Q: What does DFT (PBE) give for Li<sub>2</sub>Co<sub>3</sub>NbO<sub>8</sub> (space group #166) (-2% uniaxial strain along [1-100])?
A: The mean transverse strain ε<sub>trans</sub> is 0.601 %.

As measured, unstrained Li2CaGeO4 (I-42m) has a volume of 10.89 Å³/atom (diffraction).
Task: estimate the DFT (PBE) result for Li<sub>2</sub>CaGeO<sub>4</sub> (lithium calcium germanate) (space group #121) (-1% biaxial strain in the (001) plane).
Answer: atomic volume 11.3 Å3/atom

Task: estimate the r2SCAN+rVV10 result for PdAu (space group #166) (-0.5% biaxial strain in the (10-10) plane).
Answer: atomic volume 16.0 Å3/atom

Q: What does DFT (PBE) give for ordered InP<sub>0.25</sub>As<sub>0.75</sub> (space group #8)?
A: The density is 5.151 g cm⁻³, the mean nearest-neighbour distance is 2.632 Å, the a-axis length is 14.38 Å, the lattice parameter b is 4.337 Å, the lattice parameter c is 7.507 Å and the cell angle beta (conventional cell) is 100.1 deg.

Q: What does DFT (PBEsol) give for TaRuIrCo (space group #47) (-1.5% biaxial strain in the (100) plane)?
A: The atomic volume is 13.4 Å3/atom.

Task: estimate the r2SCAN+rVV10 result for HfTiVN<sub>3</sub> (space group #164) (P-3m1 order with 0% unlike pairs).
Answer: density of states N(E) averaged over approximately E<sub>F</sub> ± 0.4 eV 0.489 states/eV per atom

Task: estimate the DFT (r2SCAN) result for TaSnS<sub>2</sub> (space group #194).
Answer: formation enthalpy -0.94 eV/atom

When unstrained SnO2 (cassiterite, P42/mnm) is measured, the density is 6.95 g/cm³ (single crystal).
Q: What does DFT (PBE) give for SnO<sub>2</sub> (tin dioxide) (space group #152) (+1% biaxial strain in the (10-10) plane)?
A: The lattice parameter c is 6.448 Å, the density is 4.478 g cm⁻³, the mean nearest-neighbour distance is 1.969 Å, the shortest center-to-vertex distance in the O coordination polyhedron is 1.968 Å, the first-shell O bond distance (max.) is 1.977 Å and the strain component in the direction normal to (10-10) is -1.007 %.

Q: What does DFT (PBEsol) give for ScInN2 (space group R-3m)?
A: The computed min. direct gap is 2.251 eV.

Q: What does DFT (PBE) give for Mn4Fe8Ge3Si (space group R-3m)?
A: The atomic volume is 11.4 Å3/atom.

Task: estimate the SevenNet-l3i5 (machine-learned potential) result for ScBN2 (space group C2/m) (-2.4% biaxial strain in the (001) plane).
Answer: atomic volume 9.4 Å3/atom

Task: estimate the DFT-LDA result for TiMo<sub>3</sub>Al<sub>2</sub>C<sub>2</sub> (space group #156) (+2% uniaxial strain along [0001]).
Answer: strain energy E<sub>s</sub> 4.176 meV/atom and uniaxial stress (tension positive) 5.188 GPa

When Bi2Se3 (R-3m) is measured, the formation enthalpy is -140 kJ/mol (tetradymite type, 273 K).
Q: What does DFT-LDA give for rhombohedral bismuth(III) selenide (space group #166)?
A: The formation enthalpy is -0.36 eV/atom.

In the lab, SiC (3C (zinc blende), F-43m) shows a highest zone-centre phonon of 797.5 cm⁻¹ (292 K, FTIR reflectance).
Q: What does AM05 give for 2H-silicon carbide (space group #186) (remark: without LO-TO splitting)?
A: The highest phonon wavenumber at q = 0 (without LO–TO splitting) is 833 cm⁻¹.

Task: estimate the PBE+D3(BJ) result for Ga2TeSe (space group P3m1) (+0.8% biaxial strain in the (0001) plane).
Answer: lowest Γ-point phonon frequency excluding acoustic modes (imaginary reported as negative) 21.28 cm⁻¹

Measurements on In0.5Al0.5P (alloy, F-43m) find a smallest direct gap of 2.61 eV (film, 6e+17 carriers per cm³, p-type cladding layer in laser structure, photoreflectance).
Task: estimate the HSE06@PBE result for CuPt-ordered In<sub>0.5</sub>Al<sub>0.5</sub>P (space group #160).
Answer: computed electronic band gap 2.06 eV

Q: What does DFT (PBEsol) give for HfZrMo<sub>2</sub>N<sub>4</sub> (space group #25)?
A: The formation enthalpy is -1.20 eV/atom.

Q: What does PET-OMAD-S (machine-learned potential) give for TiAl3-type TaGa<sub>3</sub>?
A: The lowest Γ-point phonon frequency excluding acoustic modes (imaginary reported as negative) is 95.46 cm⁻¹.

When HfO2 (amorphous) is measured, the band gap is 5.7 eV (electron energy loss spectroscopy).
Q: What does GW (G0W0@PBE) give for HfO<sub>2</sub> (hafnia) (space group #137)?
A: The computed electronic band gap is 6.27 eV.

Q: What does PET-OMat-S (machine-learned potential) give for In<sub>2</sub>Al<sub>2</sub>P<sub>3</sub>Sb (space group #38)?
A: The θ<sub>D</sub>^el is 311.6 K.

Task: estimate the PW91 result for Pb<sub>2</sub>HfSnO<sub>6</sub> (space group #123) (on the lattice of Pb2TiSnO6).
Answer: computed min. direct gap 2.568 eV

Task: estimate the DFT (PBE) result for FeSi (iron monosilicide) (space group #191).
Answer: density of states N(E) averaged over approximately E<sub>F</sub> ± 0.2 eV 0.715 states/eV per atom, spin polarisation near the Fermi level -62.07 % and largest local magnetic moment (spin contribution) 1.206 Bohr magnetons

Q: What does MACE-MPA-0 (machine-learned potential) give for Ni<sub>6</sub>MoSi<sub>6</sub> (space group #191) (+1.2% biaxial strain in the (0001) plane) (remark: without LO-TO splitting)?
A: The highest phonon wavenumber at q = 0 (without LO–TO splitting) is 433 cm⁻¹.

Task: estimate the DFT (PBEsol) result for PbCdTe<sub>2</sub> (space group #156) (remark: doubtful).
Answer: directionally averaged hole effective mass (harmonic mean) 0.438 m_e

Q: What does DFT (r2SCAN) give for NaCaBO<sub>3</sub> (space group #15) (remark: doubtful)?
A: The directionally averaged hole effective mass (harmonic mean) is 1.893 m_e.

As measured, CuSbS2 (Pnma) has a band gap of 1.5 eV.
Task: estimate the DFT (PBEsol) result for CuSbS<sub>2</sub> (copper antimony disulfide) (space group #166).
Answer: computed electronic band gap 0.00 eV

Task: estimate the DFT (PBE) result for TaNb<sub>3</sub>C<sub>2</sub>N<sub>2</sub> (space group #25) (-1.5% biaxial strain in the (100) plane).
Answer: a-axis length 3.083 Å, lattice parameter b 5.374 Å, lattice parameter c 5.183 Å, density 9.895 g cm⁻³, mean nearest-neighbour distance 2.190 Å and shortest center-to-vertex distance in the C coordination polyhedron 2.189 Å

Task: estimate the DFT (PBEsol) result for HgZn2SeTe2 (space group P3m1) (-1.2% biaxial strain in the (0001) plane) (remark: without LO-TO splitting).
Answer: highest phonon wavenumber at q = 0 (without LO–TO splitting) 214 cm⁻¹

Q: What does MACE-MPA-0 (machine-learned potential) give for Mn3Ni2Si (space group Fd-3m)?
A: The atomic volume is 12.5 Å3/atom.

Q: What does DFT-LDA give for ordered In<sub>0.5</sub>Ga<sub>0.5</sub>Te (space group #23)?
A: The formation enthalpy is -0.21 eV/atom.

Task: estimate the DFT-LDA result for Na2Zn3Te4 (space group P-43m).
Answer: directionally averaged hole effective mass (harmonic mean) 0.237 m_e, Voigt–Reuss–Hill shear modulus 7.97 GPa, aggregate Young's modulus Y (VRH) 22.35 GPa, elastic stiffness c11 52.80 GPa and elastic stiffness c12 30.43 GPa

Task: estimate the DFT-LDA result for OsO<sub>3</sub> (osmium trioxide) (space group #221).
Answer: mean carrier speed at the Fermi energy 7.468 10⁵ m/s, Voigt–Reuss–Hill shear modulus 130.7 GPa, aggregate Young's modulus Y (VRH) 337.6 GPa, elastic stiffness c11 672.3 GPa, elastic stiffness c12 68.56 GPa and elastic stiffness c44 68.70 GPa